Computed values

When trigonal Pb5SnS3Te3 (P3m1, no. 156) (uniaxial strain ε = -2.4% along [0001]) is calculated with r2SCAN, the atomic volume is 29.9 Å³ per atom.
We ran HSE06 on cubic Au-Rh compound AuRh7 (Fm-3m, no. 225) (uniaxial strain ε = -1.2% along [110]) and found that its atomic volume is 13.9 Å³ per atom.
We ran LDA on tetragonal titanium telluride (Ti5Te4) (I4/m, no. 87) (at a pressure of 1 GPa) and found that its atomic volume is 20.2 Å³ per atom. Experimentally, Ti5Te4 (I4/m) at ambient pressure has a volume of 21.65 Å³/atom (diffraction).
When tetragonal In2BAs3 (I4/mmm, no. 139) is calculated with PBEsol, the atomic volume is 19.4 Å³ per atom.
We ran PET-OMat-S (machine-learned potential) on rhombohedral LaAlO3 (R-3c, no. 167) (under biaxial strain of +1% in the (10-10) plane) and found that its atomic volume is 11.3 Å³ per atom. In the lab, unstrained LaAlO3 (R-3c) shows a volume of 11.05 Å³/atom (diffraction).
When orthorhombic NTe (Cmcm, no. 63) is calculated with r2SCAN+rVV10, the atomic volume is 18.8 Å³ per atom.
We ran r2SCAN on CoGaAl (P42/mmc) and found that its atomic volume is 14.5 Å³ per atom.
When monoclinic Au-In-Ga compound Au7In2Ga2 (C2/m, no. 12) (under biaxial strain of -0.5% in the (001) plane) is calculated with HSE06, the atomic volume is 19.9 Å³ per atom.
We ran r2SCAN on rhombohedral hafnium zirconium oxide (Hf5ZrO3) (R3, no. 146) and found that its atomic volume is 15.4 Å³ per atom.
We ran r2SCAN+D3(BJ) on TaNbSe (Imma) and found that its atomic volume is 18.7 Å³ per atom.
When rhombohedral Co-Pt compound CoPt (R-3m, no. 166) (at a pressure of 9 GPa) is calculated with r2SCAN, the atomic volume is 12.9 Å³ per atom. In experiments on CoPt (P4/mmm) at ambient pressure, the volume is 13.34 Å³/atom (diffraction).
When trigonal In2Al4As5Sb (P3m1, no. 156) (at a pressure of 4 GPa) is calculated with HSE06, the atomic volume is 24.3 Å³ per atom.
When tetragonal Co-Pt-Ni compound Co4PtNi4 (I4/mmm, no. 139) (uniaxial strain ε = +1.2% along [100]) is calculated with PBEsol, the atomic volume is 11.0 Å³ per atom.
When tetragonal cesium copper phosphide (CsCu2P) (I4_1/amd, no. 141) is calculated with r2SCAN, the atomic volume is 30.0 Å³ per atom.
When KRbCd2Sb2Cl12 (C2) is calculated with PET-OMat-S (machine-learned potential), the atomic volume is 33.5 Å³ per atom.
When Pb4Cd2TeSSe4 (C2) (+1.6% biaxial strain in the (100) plane) is calculated with HSE06, the atomic volume is 28.3 Å³ per atom.
When rhombohedral HgIn4As4Te (R3m, no. 160) is calculated with r2SCAN, the atomic volume is 29.8 Å³ per atom.
We ran r2SCAN on tetragonal Nb-Co-Mo compound NbCo4Mo5 (P4/mmm, no. 123) and found that its atomic volume is 14.1 Å³ per atom.
When hexagonal copper sulfide (CuS) (P6_3mc, no. 186) is calculated with TM, the atomic volume is 16.9 Å³ per atom. In the lab, CuS (P63/mmc) shows a volume of 17.01 Å³/atom (diffraction).
When orthorhombic Ti-Ru compound Ti5Ru6 (Immm, no. 71) (under biaxial strain of +2% in the (100) plane) is calculated with PET-OMAD-S (machine-learned potential), the atomic volume is 15.0 Å³ per atom.
We ran PBEsol on rhombohedral La-Zn-In compound La4Zn2In (R-3m, no. 166) and found that its atomic volume is 28.2 Å³ per atom.
We ran HSE06 on trigonal Rh-Ag-Ni-Al compound RhAgNiAl5 (P3m1, no. 156) and found that its atomic volume is 15.2 Å³ per atom.
When triclinic BiSb3P4S4 (P1, no. 1) is calculated with r2SCAN+D3(BJ), the atomic volume is 26.5 Å³ per atom.
When hexagonal barium platinum copper antimonide (Ba2PtCuSb2) (P-6m2, no. 187) is calculated with MACE-MPA-0 (machine-learned potential), the atomic volume is 29.8 Å³ per atom.
We ran PBEsol on orthorhombic Fe-Pd-Mn compound Fe3Pd3Mn2 (Pmmm, no. 47) (under biaxial strain of -1.6% in the (001) plane) (remark: not the ground state) and found that its atomic volume is 13.1 Å³ per atom.
We ran rVV10 on tetragonal Y-Pd-Al compound YPdAl5 (P4/mmm, no. 123) and found that its atomic volume is 18.6 Å³ per atom.
When orthorhombic Co-Ni-Cu compound Co2Ni2Cu3 (Imm2, no. 44) (uniaxial strain ε = -0.5% along [001]) is calculated with PBEsol, the atomic volume is 10.8 Å³ per atom.
We ran PBEsol on tetragonal Co-Pt compound CoPt3 (P4/nmm, no. 129) and found that its atomic volume is 14.0 Å³ per atom. In the lab, CoPt3 (Pm-3m) shows a volume of 14.06 Å³/atom (diffraction).
We ran GFN1-xTB (tight binding) on tetragonal silver copper iodide (AgCu2I4) (P-42m, no. 111) (under biaxial strain of +1% in the (110) plane) and found that its atomic volume is 33.6 Å³ per atom.
We ran PET-OMAD-S (machine-learned potential) on tetragonal Ti-Au compound TiAu4 (I4/m, no. 87) (uniaxial strain ε = +1% along [100]) and found that its atomic volume is 16.5 Å³ per atom.
We ran r2SCAN on orthorhombic Sr-Ca-Bi compound Sr2CaBi2 (Cmc2_1, no. 36) (remark: doubtful: it relaxed to a cell whose proportions differ from the given one's by over 8%) and found that its atomic volume is 39.5 Å³ per atom.
When hexagonal calcium platinum copper boride (CaPt3CuB) (P6/mmm, no. 191) is calculated with PBEsol, the atomic volume is 15.3 Å³ per atom.